{"formula": "A15 Nb3Si", "case": "substitutional Bi on the Si site (Bi(Si)), sublattice concentration 1/16", "xc": "TASK", "density of electronic states g(E) within roughly 0.4 eV on either side of the Fermi level [states/eV per atom]": 0.932}
{"formula": "hcp cobalt", "sg": "No. 194", "case": "(0001) facet, d_slab = 13.9 Å", "xc": "DFT-PBEsol", "electron work function [eV]": 5.13, "experiment": "work function 5.1 eV (hcp, (0001) face, 300 K, photoemission)"}